DFT results

compound & symmetry & case & experiment & theory & calculated band gap [eV] \\
\hline
tetragonal LaYAl$_2$O$_6$ & I$\bar{4}$2m, #121 & - & - & HSE06@PBE & 5.46 \\
Ge2SeTe & Pmn21 & - & - & HSE06 & 0.79 \\
trigonal ordered WS$_{0.5}$Se$_{1.5}$ & P3m1, #156 & - & - & PBE & 0.81 \\
Sn5SSe5Te4 & P3m1 & on the lattice of Pt5SSe5Te4 & - & optB86b-vdW & 0.00 \\
TaTiC2 & P4/mmm & +2.4% uniaxial strain along [100], other dimensions held & - & PBEsol & 0.00 \\
monoclinic SrAl$_6$ZrO$_{12}$ & C2, #5 & under biaxial strain of -3% in the (100) plane & - & r2SCAN & 4.04 \\
Cd4S3Se & Cm & -4.5% biaxial strain in the (001) plane, other dimensions held & - & HSE06@PBE & 1.88 \\
ilmenite-type LiTaO3 & R-3 & - & LiTaO3 (R3c): band gap = 4.7 eV & HSE06@PBE & 6.21 \\
tetragonal Ba$_3$SnTi$_2$O$_9$ & P4/mmm, #123 & at 16 GPa & - & PBE & 1.96 \\
B1 calcium selenide & - & - & band gap = 3.85 eV (NaCl type, single crystal, 2 K, indirect, X conduction band to Γ valence band) & GW (G0W0@PBE) & 3.73 \\
cubic Cs$_2$HfCl$_6$ (cesium hafnium chloride) & Fm$\bar{3}$m, #225 & - & optical gap = 5.6 eV (powder, photoluminescence excitation maximum of the intrinsic 375 nm emission) & HSE06@PBE & 5.82 \\
pre-perovskite lead titanate & - & - & - & PBE0 & 4.41 \\
hexagonal ordered W$_{0.5}$Mo$_{0.5}$S$_2$ & P$\bar{6}$m2, #187 & - & W0.5Mo0.5S2 (alloy, P63/mmc): band gap = 1.4 eV (photoluminescence at ambient conditions) & GW (G0W0@PBE) & 1.27 \\
Ti2PtNiSi4 & Pm & +1.6% biaxial strain in the (001) plane & - & PW91 & 0.00 \\
rhombohedral Ta$_2$Si$_3$C$_3$Sn$_2$ & R3m, #160 & using the Ge$_2$Si$_3$C$_3$Sn$_2$ cell parameters & - & rev-vdW-DF2 & 0.00 \\
CuAu-I ordered In$_{0.5}$Ga$_{0.5}$As & - & under biaxial strain of -0.75% in the (001) plane & In0.5Ga0.5As (alloy, F-43m): band gap = 0.72 eV (polycrystal, 300 K, direct, n = 5e16 to 2.5e18 cm-3, photoconductivity) & vdW-DF-C09 & 0.00 \\
orthorhombic Cu$_3$AsS$_4$ & Pmn2$_1$, #31 & under biaxial strain of -1.6% in the (001) plane & unstrained Cu3AsS4 (Pmn21): band gap = 1.24 eV & PBEsol+D3(BJ) & 0.00 \\
zinc-blende titanium carbide & F$\bar{4}$3m, #216 & - & - & r²SCAN0 & 1.97 \\
FeGe2 & Fmmm & - & FeGe2 (I4/mcm): band gap = 0 eV (metallic, no gap) & LDA (VWN) & 0.00 \\
monoclinic Sn$_4$Si$_4$C$_5$Ge$_3$ & Pm, #6 & biaxially strained by -2.25% in the (100) plane, cell otherwise fixed & - & r²SCAN+rVV10 & 0.00 \\
Si8GeCSn6 & Cm & - & - & PBE & 0.00 \\
trigonal Mg$_2$CdZnTe$_4$ & P3m1, #156 & P3m1 atomic arrangement with 40% mixed pairs & - & PBEsol & 1.11 \\
trigonal SrHfS$_3$ (strontium hafnium sulfide) & P3m1, #156 & - & - & GW (G0W0@PBE) & 2.35 \\
α-quartz silica & - & biaxially strained by +1% in the (0001) plane, cell otherwise fixed & unstrained SiO2 (α-quartz, P3121): band gap = 8.9 eV & HSE06@PBE & 7.73 \\
orthorhombic BaSrTi$_2$O$_6$ (BST50) & Pmm2, #25 & - & Ba0.5Sr0.5TiO3 (alloy, Pm-3m): optical gap = 3.96 eV (film) & GLLB-SC & 3.83 \\
Be3ZnO4 & Amm2 & +3.6% shear strain between [001] and [010] & - & HSE06 & 5.53 \\
hexagonal Sb (antimony) & P6$_3$/mmc, #194 & - & Sb (amorphous): band gap = 0.1 eV & rSCAN & 0.00 \\
YGaN2 & P4/mmm & - & - & HSE06 & 0.00 \\
WTe$_2$ (tungsten ditelluride) & - & 2D form & - & HSEsol & 1.43 \\
rhombohedral ZnAuScO$_4$ & R3m, #160 & - & - & PBEsol & 0.00 \\
tetragonal CuGeSeTe & P4/mmm, #123 & - & - & r2SCAN & 0.00 \\
Bi1 Nb1 Te2 & P3̄m1, trigonal & - & - & optB86b-vdW & 0.00 \\